DFT results

Compound	Space group	System	Method	Remark	Result	experiment
AlB2-type VB2	-	-1.5% uniaxial strain along [0001]	GGA-PBEsol	-	cell volume per atom 7.6 Å3/atom	unstrained VB2 (P6/mmm): volume 7.93 Å³/atom (295 K, diffraction)
BaSr3AsSe2I	#6	-	r²SCAN	-	cell volume per atom 34.6 Å3/atom	-
Ca3MgAg5La3	Imm2	-	r²SCAN	-	D(E) averaged from about 0.4 eV below to about 0.4 eV above EF 0.722 states/eV per atom; isotropic shear modulus μ (Hill approximation) 18.50 GPa; Hill-averaged Young's modulus 48.90 GPa; maximum phonon frequency at Γ (simulation cell) 212.5 1/cm; enthalpy of mixing ΔH_mix from the Fm-3m end members CaMg2La and CaAg2La 12.92 meV per atom; Poisson's ratio νH in the Hill approximation 0.322	-
TeCl3	#8	at 2 GPa	rVV10	without LO-TO splitting	highest-frequency Γ mode without LO–TO splitting 298 1/cm	-
BaPbO3	Imma	-	HSEsol	-	calculated electronic band gap 0.62 eV	-
MgNiO2	#141	-	MACE-MPA-0 (machine-learned potential)	not the ground state	bulk modulus 157 GPa	-
Cu2CdSiS2Se2	#42	at 2 GPa	HSE06	-	calculated electronic band gap 1.98 eV	-
ZrRh5	#10	-	MACE-MPA-0 (machine-learned potential)	-	cell volume per atom 15.1 Å3/atom	-
TaNi2Si3	#115	-	GGA-PBEsol	-	E_form -0.39 eV/atom	-
ScMoSnN	#186	-	r²SCAN	-	basal-plane resistivity due to electron-phonon scattering at 300 K 31.63 μΩ·cm; phonon-limited electrical resistivity ρc at 300 K 53.07 μΩ·cm; λep 0.510; electron MFP at 300 K 5.582 nm	-
Ag4Sn2SeS3Te2	P1	-	r²SCAN	-	calculated electronic band gap 0.48 eV	-
In3Ga2As2Bi3	#160	-	SevenNet-0 (machine-learned potential)	-	lowest zone-center optical phonon frequency (negative if imaginary) 19.94 1/cm	-
HfTiS4	P-3m1	+2.4% biaxial strain in the (0001) plane	rev-vdW-DF2	-	strain energy per atom 11.53 meV per atom; mean in-plane stress (negative in compression) 3.642 GPa	-
MgZn3S3Te	#38	-	PET-MAD-S 1.6 (machine-learned potential)	-	isotropic shear modulus μ (Hill approximation) 27.14 GPa; Hill-averaged Young's modulus 71.08 GPa; maximum phonon frequency at Γ (simulation cell) 328.0 1/cm; Poisson's ratio νH in the Hill approximation 0.310; longitudinal wave speed cL in a polycrystal 4.902 km/s; isotropic aggregate VS 2.574 km/s	-
MgGeP2	#115	-1% uniaxial strain along [100]	GGA-PBEsol	-	cell volume per atom 21.7 Å3/atom	-
TiIrHgAl	F-43m	-	r2SCAN+D3(BJ)-ATM	-	cell volume per atom 15.9 Å3/atom	-